Computed values

[r²SCAN] hexagonal Y₃PtIn₃Si₂ [P-62m]: volume = 21.7 Å³ per atom
[r2SCAN+U] monoclinic Ba₃YMo₂O₉ [Cm]: volume = 14.5 Å³ per atom
[r²SCAN] ZrRuIn5 [P4/mmm]: volume = 21.6 Å³ per atom
[r2SCAN+rVV10] Li2PbI4 [C2/m]: volume = 34.8 Å³ per atom
[r²SCAN] tetragonal RhPd₆Cu [P4/mmm]: volume = 14.5 Å³ per atom
[r²SCAN] triclinic Ta₅Nb₄Au₂ [P-1]: volume = 17.8 Å³ per atom
[r²SCAN] orthorhombic SrNiGa₂ [Cmcm]: volume = 20.1 Å³ per atom
[r²SCAN] monoclinic Ir₂Al₈Ge [C2/m]: volume = 15.5 Å³ per atom
[r2SCAN+U+rVV10] monoclinic NaCoCl₃ [C2/c]: volume = 25.1 Å³ per atom
[r2SCAN+rVV10] C6H4N4O3Zn [P21/c]: volume = 10.3 Å³ per atom [experiment: volume 10.70 Å³/atom (293 K, diffraction)]
[r²SCAN] monoclinic Na₂SrHgF₈ [P2/m]: volume = 14.1 Å³ per atom
[r2SCAN+rVV10] tetragonal CsICl₃ [I4/mmm]: volume = 38.7 Å³ per atom
[r²SCAN] monoclinic Sc₄GePSe₂ [P2/m]: volume = 20.2 Å³ per atom
[r²SCAN] orthorhombic FrAgF₄ [Immm]: volume = 19.0 Å³ per atom
[r2SCAN+rVV10] LiTlTe2 [I-42d]: volume = 33.6 Å³ per atom
[r²SCAN] monoclinic La₃Mg₂Ni₄ [C2/m]: volume = 21.2 Å³ per atom